Within optB88-vdW, MgNb2Si2 [P4/mbm] is found to have an atomic volume of 16.4 Å^3/atom.

Within DFT-HSE06, PtN2 [Pa-3] (+2.4% biaxial strain in the (001) plane) is found to have a theoretical direct gap E_g,dir of 1.954 eV.

Within PBEsol+SOC, CoCuPt8 [Cmmm] is found to have a total magnetic moment per atom of 0.28 μB/atom.

Within DFT-PBEsol, Cu2CdGeTe2Se2 [Fmm2] is found to have a B_0 of 59 GPa.

Within DFT-r2SCAN, W2P3 [P-6m2] is found to have a D(E) averaged from about 0.2 eV below to about 0.2 eV above E_F of 0.228 states/eV per atom, a directionally averaged bare plasma frequency of 3.070 eV, a basal-plane Drude plasma energy ħω_p of 3.577 eV, a c-axis unscreened plasma energy of 1.638 eV, a directionally averaged resistivity–mean free path product of 26.17 10⁻¹⁶ Ω m² and a (ρλ)_ab of 20.30 10⁻¹⁶ Ω m².

Within PET-OMat-S (machine-learned potential), InGeTe2 [R-3m] (remark: without LO-TO splitting) is found to have a highest optical phonon frequency at Γ of 154 cm-1.

Within optB88-vdW, L21 TaCo2Al is found to have a total magnetic moment per atom of 0.43 μB/atom. In experiments on it, the saturation moment per atom is 0.375 μB (L2_1).

Within DFT-r2SCAN, Mg2HfPt3 [P4/mmm] is found to have a D(E) averaged from about 0.2 eV below to about 0.2 eV above E_F of 0.346 states/eV per atom, a directionally averaged bare plasma frequency of 5.754 eV, a basal-plane Drude plasma energy ħω_p of 6.663 eV, a c-axis unscreened plasma energy of 3.245 eV, a directionally averaged resistivity–mean free path product of 12.67 10⁻¹⁶ Ω m² and a (ρλ)_ab of 9.521 10⁻¹⁶ Ω m².

Within DFT (LDA), KRbAl2S4 [Pm] is found to have a m_e* of 0.35 m_0.

Within DD-RSH-CAM, orthorhombic PbBr2 is found to have a theoretical band gap of 4.46 eV. Experimentally, it has an optical gap of 3.93 eV (8 K, two-photon excitation spectroscopy).

Zr3Ag2PdAl3 [P-62m] was studied in DFT-r2SCAN, where its phonon-limited in-plane resistivity ρ_ab at room temperature equals 93.89 uOhm cm, its phonon-induced electrical resistivity in the c direction at room temperature equals 27.09 uOhm cm, its electron-phonon coupling constant λ equals 0.247 and its electron MFP at room temperature equals 5.739 nm.

Within DFT-PBEsol, LiCuS [F-43m] is found to have a directional harmonic mean hole mass ⟨1/m_h*⟩⁻¹ of 0.440 m_0, a polycrystalline shear modulus in the Voigt-Reuss-Hill approximation of 45.23 GPa, a Hill-averaged Young's modulus of 113.6 GPa, a C11 of 127.1 GPa and a C12 of 52.62 GPa.